First-principles data

AlNiTa (P-6m2), lattice parameters set to TaNiGa values; r²SCAN+rVV10; magnetic moment per atom: 0.08 Bohr magnetons per atom
CoCrFeSn (F-43m); MS2 (remark: doubtful: the cells may be in different spin or electronic states, so their differences needn't come from the stated change); magnetic moment per atom: 1.79 Bohr magnetons per atom
quaternary Heusler CoMnNiSn, ε_biax = +1% in the (001) plane; r2SCAN meta-GGA; magnetic moment per atom: 1.49 Bohr magnetons per atom; vs experiment: unstrained CoMnNiSn (F-43m): saturation moment per atom 1.2 μB (5 K, magnetisation isotherm to 50 kOe)
HfRu4V3 (P4/mmm); AM05; magnetic moment per atom: 0.24 Bohr magnetons per atom
L12 AlCo3; OFR2; magnetic moment per atom: 1.00 Bohr magnetons per atom
MoCo2 (Immm), +3% biaxial strain in the (001) plane; r²SCAN+rVV10; magnetic moment per atom: 0.86 Bohr magnetons per atom
F6NiSn (R-3), P = 2.5 GPa; LDA+U; magnetic moment per atom: 0.25 Bohr magnetons per atom
FeSiSn (I4/mmm); r2SCAN meta-GGA; magnetic moment per atom: 0.38 Bohr magnetons per atom
CoHfNiSi2 (I-4m2); GAM; magnetic moment per atom: 0.12 Bohr magnetons per atom
FeO2 (iron dioxide) (P42nm), -0.8% [100] uniaxial strain; mTASK; magnetic moment per atom: 0.00 Bohr magnetons per atom
AsIrO4 (I41md); vdW-DF-cx; magnetic moment per atom: 0.00 Bohr magnetons per atom
ScReNi4 (F-43m); r²SCAN+rVV10; magnetic moment per atom: 0.66 Bohr magnetons per atom
Al3Co4Fe (P4/mmm), lattice parameters set to FeCo4Ga3 values; DFT (PBEsol); magnetic moment per atom: 0.65 Bohr magnetons per atom
Co3Mo (Pm-3m); LAK; magnetic moment per atom: 1.78 Bohr magnetons per atom
Al3Fe4 (I4/mmm), +4.5% [001] uniaxial strain; HSE06 hybrid DFT; magnetic moment per atom: 1.56 Bohr magnetons per atom
V2Ru2Pt3Au (Fmmm); DFT-LDA; magnetic moment per atom: 0.08 Bohr magnetons per atom